## Zr₂S₂TeSe, ultrathin sheet
GGA-PBE results
computed bandgap energy: 0.0 eV

## tetragonal WSi₂ (space group I4/mmm), vanadium incorporated on the W sublattice, x_V = 20%
PW91 results
density of states within about 0.4 eV of the Fermi energy: 0.230 states/eV per atom

## Fe2PtNi (space group Pmmm), (110) surface, 8.5 Å film
GGA-PBE results
density of states within about 0.2 eV of the Fermi energy: 0.827 states/eV per atom
near-EF spin polarization: -58.66 %
largest local spin magnetic moment μ_spin: 2.931 μ_B

## Co₂Ag(110) (space group I4/mmm), 9.4 Å slab
GGA-PBEsol results
average nearest-neighbor distance: 2.401 Å
film thickness measured between the outermost atomic centers: 7.879 Å
shortest interatomic distance d_min: 2.247 Å

## Al4As3Sb (space group P3m1), neutral As vacancy (site 3 of 3), 32-atom cell
HSE06+D3(BJ) results
remark: doubtful: the step to a band edge, which was taken from another method's bands, may not hold here
computed HOMO-LUMO energy gap ΔEHL: 0.000 eV

## Ta₂WSi₆(001) (space group C222), 13.1 Å slab
PET-OMAD-S (machine-learned potential) results
surface formation energy: 2.2 J/m2

## ZnAl6 (space group R-3m), neutral Al vacancy (site 1 of 3), 28-atom cell
LDA results
density of states within about 0.4 eV of the Fermi energy: 0.393 states/eV per atom

## AlVC₂ (space group P6₃mc)
GGA-PBEsol results
average volume per atom: 11 Å3/atom

## NbSb2 (space group C2/m), (010) surface, 5.4 Å film
r²SCAN results
density of states within about 0.2 eV of the Fermi energy: 0.631 states/eV per atom

## GaAlPSb(112̄0) (space group R3m), 4.1 Å slab
HSE06@PBE results
computed bandgap energy: 2.3 eV

## WSiC₂ (space group P6₃mc)
GGA-PBEsol results
density of states within about 0.4 eV of the Fermi energy: 0.445 states/eV per atom

## NbW3Te6S2, sheet
GGA-PBEsol results
work function φ: 4.9 eV

## Al2CTe, (11-20) film, about 7 Å thick (on the ordered crystal's own axes)
WC results
ionisation energy: 4.7 eV

## Cu₂GeSe₃(010) (space group Cc), 11.8 Å slab
LDA results
EA: 4.8 eV

## Ga (space group R-3m)
GGA-PBEsol results
density of states within about 0.4 eV of the Fermi energy: 0.279 states/eV per atom

## Ta₂VC₃, (001)-cut slab, film thickness ~14 Å, {110}-oriented with respect to the parent cubic axes
optB88-vdW results
work function φ: 4.4 eV

## In₂TeS(100) (space group Pmn2₁), 8.5 Å slab
GGA-PBE results
computed bandgap energy: 1.2 eV

## GeCrTe3 (space group R-3)
rev-vdW-DF2 results
average volume per atom: 28 Å3/atom
experiment: volume 27.36 Å³/atom (270 K, diffraction)

## CoNiAl2 (space group Pmm2)
PET-OMat-S (machine-learned potential) results
heat of formation: -0.4 eV per atom

## Ti2CN (space group P-1), neutral Ti vacancy (next to 3 C and 3 N), 32-atom cell, from the pure elements
GGA-PBE results
remark: doubtful: it includes the strain energy of another functional's geometry
formation enthalpy: 5.6 eV

## stishovite (SiO₂), (100) facet, 18.9 Å slab
LDA results
ionisation energy: 8.8 eV
experiment: SiO2 (amorphous): ionisation energy 9.4 eV

## WMoS₂Te₂ (space group Cm), ultrathin sheet, 1 ML
PET-OMAD-S+D3(BJ) (machine-learned potential) results
cleavage energy: 1.1 J/m2

## SnSe₂(110) (space group I4̄2d), 22.3 Å slab
r²SCAN results
EA: 4.9 eV
experiment: SnSe2 (P-3m1): electron affinity 5.18 eV (n-type)

## GaAl3N4 (space group P3m1), (11-20) surface, 4.7 Å film
PBE+D4 results
ionisation energy: 5.4 eV